NaCdAsO4 (I-4), at the lattice parameters of NaZnAsO4 | r²SCAN | lowest optical phonon at the zone centre (negative if imaginary): 117.7 cm⁻¹ | mean electronic relative permittivity: 2.982 | long-wavelength refractive index (mean over directions): 1.727 | birefringence (extraordinary less ordinary index): 0.021
tantalum monocarbide (TaC) (P-62m) | PBEsol | volume: 11.9 Å³/atom; vs experiment: TaC (Fm-3m): volume = 11.04 Å³/atom (diffraction)
Pb2Zn2SeSTe2 (Pm), at the lattice parameters of Pb2Sn2SeSTe2 | HSE06 | mean distance from the Zn site to its 6 nearest neighbours: 3.017 Å
nickel scandium oxide (NiSc2O) (R3m) | PBEsol (remark: without LO-TO splitting) | top optical phonon: 382 cm-1
Bi4As2Se3 (P-3m1), -1% uniaxial strain along [1-100] | r2SCAN+D3(BJ) | lowest optical phonon at the zone centre (negative if imaginary): 12.22 cm⁻¹
rubidium platinum sulfide (Rb2PtS2) (Immm), at the lattice parameters of K2PtS2 | HSE06 | computed smallest direct gap: 3.105 eV
GeSi8C (R3m) | GFN1-xTB (tight binding) | volume: 20.0 Å³/atom
PtSn2S3Se3 (P3m1) | LDA (remark: doubtful: it includes the strain energy of another functional's geometry) | energy of formation: -0.42 eV/atom
PbHg2ZnTe2S2 (Pmm2) | optB88-vdW | highest zone-centre vibration of the computed cell: 234.3 cm⁻¹
C15 TiCo2, +1% (110) biaxial strain | PBEsol (remark: without LO-TO splitting) | top optical phonon: 383 cm-1
strontium cadmium oxide (Sr2CdO3) (I4/mmm), at 16 gigapascals | r²SCAN | volume: 14.0 Å³/atom
HfSnSe2Te2 (C2/m), +2% biaxial strain in the (100) plane | rev-vdW-DF2 | volume: 30.1 Å³/atom
TiSiC2 (R3m) | PBEsol | elastic constant C13: 102.1 GPa | elastic constant C33: 372.8 GPa | elastic constant C44: 23.44 GPa | Poisson's ratio (Hill average): 0.349
cadmium zinc telluride (Cd3ZnTe4) (Amm2), +3% strain along [100], no Poisson relaxation | r²SCAN | computed smallest direct gap: 1.054 eV
magnesium zirconate (MgZrO3) (R-3c) | HSE06 | computed band gap: 5.74 eV
TiS (P-6m2) | mBEEF | volume: 14.8 Å³/atom; vs experiment: TiS (R-3m): volume = 14.86 Å³/atom (diffraction)
strontium hafnate (SrHfO3) (Cmcm) | PBEsol | computed band gap: 3.98 eV; vs experiment: SrHfO3 (cubic perovskite, Pm-3m): band gap = 6.1 eV
molybdenum silicide (Mo2Si) (P-31m) | HSE06 | volume: 17.3 Å³/atom
hafnium gallium nitride (Hf2GaN) (R3m), at 7.5 gigapascals | HSE06 | volume: 14.9 Å³/atom
NbFe4 (I4/mmm) | HISS (remark: doubtful: it relaxed to a cell whose proportions differ from the given one's by over 8%) | net moment: 2.02 μB/atom
Sn2Ge4Si3C3 (Cm) | optPBE-vdW | volume: 18.7 Å³/atom
lutetium(III) selenide (Lu2Se3) (R-3c) | MACE-MPA-0+D3(BJ) (machine-learned potential) | volume: 26.3 Å³/atom
SiSn (P-6m2), +1.6% (0001) biaxial strain | SOGGA11 | energy relative to the unstrained cell: 5.278 meV/atom | mean in-plane stress, positive in tension: 2.028 GPa
CoPd7 intermetallic (Fm-3m) | EAM (force field) (remark: without LO-TO splitting) | top optical phonon: 230 cm-1